DFT results

Compound  Symmetry  Case  Theory  Remark  Theoretical band gap [eV]  expt.
As₃BGa₂  Imm2  -  HISS  -  1.53  -
Ga3NO3  R-3m  on the lattice of Al3NO3  r²SCAN  -  3.30  -
ScZnAsO  R-3m  -  GGA-PBEsol  doubtful: the gap is so narrow that the bands may be crossed or inverted  0.08  -
GeMg₂O₈Sn₂  C2  -  HSE  -  4.36  -
SiP  C2/m  -  HSE  -  1.64  SiP (Cmc21): band gap 1.71 eV
Br₇ClSr₄  Pm  -  WC  -  4.42  -
S₃SeW₂  Imm2  -  HSE  -  0.00  -
B20 RuSi  -  +1% uniaxial strain along [110], other dimensions held  HSE  -  0.73  unstrained RuSi (P213): band gap 0.26 eV (electrical transport)
half-Heusler GeHfPt  -  +3.6% uniaxial strain along [001]  r²SCAN  -  1.15  -
BeCdHgTe₃  Imm2  -  PBEsol+SOC  -  0.29  -
ZrZnAl2  P4/mmm  on the lattice of ZrAuAl2  optB88-vdW  -  0.00  -
Mg4SeTe3  I-42m  -  HLE16  -  3.35  -
BaCoF₆  R-3m  -  HSE  -  2.81  -
LuN₃W  R3c  -  DD-r2SCANH  -  2.43  -
B1 MgTe  -  -  WC  -  0.46  MgTe (F-43m): band gap 3.6 eV
SeTe₃Zn₄  R3m  -  r²SCAN  -  1.14  -
Ag2HgGeS4  I-42m  -2% biaxial strain in the (001) plane  mBEEF  -  0.80  -
MnNi₄Sc  F-43m  -  HSE  -  0.00  -
Ga₅Zr₃  Pmmm  on the lattice of Ti3Ga5  r²SCAN  -  0.00  -
Cu2CdSiSe4  Pmn21  +3% uniaxial strain along [010], other dimensions held  HSE  -  1.51  -
BrCdCl₅RbY  P1  -  HSE  -  5.21  -
AgCu₂Ru  F-43m  -  LDA+SOC  -  0.00  -
SrCaAuSb  F-43m  +1.5% uniaxial strain along [100], other dimensions held  evGW0@r2SCAN  -  0.77  -
GeH₃Rb  R3m  -  QSGW  -  3.68  -